{"compound": "Cr(SO4)2", "space_group": "P1", "method": "r²SCAN+U", "∂Eg/∂p [meV/GPa]": 10.7, "computed dE_g/d ln V [eV]": -0.50, "computed volume deformation potential of the minimum direct band gap [eV]": -0.57, "volume scaling exponent of the magnetic moment": 0.69, "B [GPa]": 46.2}
{"compound": "YScMg2", "space_group": "P4/mmm", "method": "DFT (r2SCAN)", "Y 4d orbital occupancy per atom": 2.5, "occupied Y 4d band centre relative to EF [eV]": -1.07, "Sc 3d orbital occupancy per atom": 2.0, "occupied Sc 3d band centre relative to EF [eV]": -0.86}
{"compound": "BiFeO3", "space_group": "C2/c", "method": "r²SCAN+U shifted to the HSE06 gap", "n∞": 2.47, "high-frequency dielectric constant ε∞": 6.08, "RI at 589 nm": 2.60, "double refraction at long wavelengths": 0.071, "Δn(589 nm)": 0.089, "Abbe coefficient": 14, "observed": "BiFeO3 (R3c): refractive index 3.22 (at 600 nm, 298 K, polycrystalline film, graded-index model, spectroscopic ellipsometry); BiFeO3 (R3c): size of the birefringence 0.34 (at 550 nm, optically negative, 297 K, retardation measured on an oblique cut)"}
{"compound": "C8H18N2NiP2S2", "space_group": "P21/c", "method": "hybrid DFT (HSE06)", "computed minimum vertical gap between the valence and conduction bands [eV]": 4.04, "bandgap calculated with spin–orbit coupling (SOC) [eV]": 4.03}
{"compound": "ZrNi", "space_group": "Pnma", "method": "DFT (r2SCAN)", "mean atomic volume [Å3/atom]": 16.6, "observed": "ZrNi (Cmcm): volume 16.65 Å³/atom (diffraction)"}
{"compound": "Ta3Nb2Fe2", "space_group": "I4/mmm", "method": "DFT (r2SCAN)", "Ta 5d partial density of states at the Fermi level per eV per Ta atom": 0.59, "Nb 4d partial density of states at the Fermi level per eV per Nb atom": 0.61, "Fe 3d partial density of states at the Fermi level per eV per Fe atom": 0.50}
{"compound": "SrCoO2Br", "space_group": "Cmcm", "method": "r²SCAN+U", "mean atomic volume [Å3/atom]": 19.4}
{"compound": "K3Y2ScSe6", "space_group": "C2/m", "method": "r²SCAN+rVV10", "Vzz(Y) [×10²¹ V/m²]": 1.35, "(Vxx − Vyy)/Vzz at the Y site": 0.02, "Vzz(Sc) [×10²¹ V/m²]": 0.065, "(Vxx − Vyy)/Vzz at the Sc site": 0.49, "modulus of the scandium nuclear quadrupole coupling e²Qq/h [MHz]": 0.344, "highest-frequency Sc NQR line [MHz]": 0.072}
{"compound": "Mg2NiAl3", "space_group": "P63/mmc", "method": "DFT (r2SCAN)", "(Vxx − Vyy)/Vzz at the Al site": 0.36, "modulus of the aluminum nuclear quadrupole coupling e²Qq/h [MHz]": 5.21, "highest-frequency Al NQR line [MHz]": 1.52}
{"compound": "Mg5Rh", "space_group": "C2/m", "method": "DFT (r2SCAN)", "Rh 4d orbital occupancy per atom": 9.0, "occupied Rh 4d band centre relative to EF [eV]": -2.21}
{"compound": "C10H22N4O10", "space_group": "C2", "method": "r²SCAN+SOC", "energy separation of the spin-split valence bands [meV]": 0.00, "conduction-band spin splitting [meV]": 0.00}
{"compound": "Sr2CdWO6", "space_group": "P21/c", "method": "DFT (r2SCAN)", "shortest W–O bond length [Å]": 1.92, "shortest Cd–O bond length [Å]": 2.27, "shortest Sr–O bond length [Å]": 2.49}